Task: estimate the r2SCAN result for La3Rh2 (P-3m1).
Answer: real part of the dielectric function at 633 nm 4.1 and imaginary relative permittivity (2nk) at 633 nm 19

Task: estimate the r2SCAN result for Ti4GaP (P4/mcc).
Answer: reflectance at 450 nm 48 %, reflectance at 550 nm 55 %, reflectance at 633 nm 55 % and reflectance at 650 nm 55 %

When K2HgO2 (I4/mmm) is measured, the volume is 21.42 Å³/atom (diffraction).
Q: What does r2SCAN give for K2HgO2 (I4/mmm)?
A: The cell volume per atom is 21.2 Å^3/atom.

Task: estimate the r2SCAN result for La2MgPt3Ga4 (P-4m2).
Answer: heat of formation -0.95 eV/atom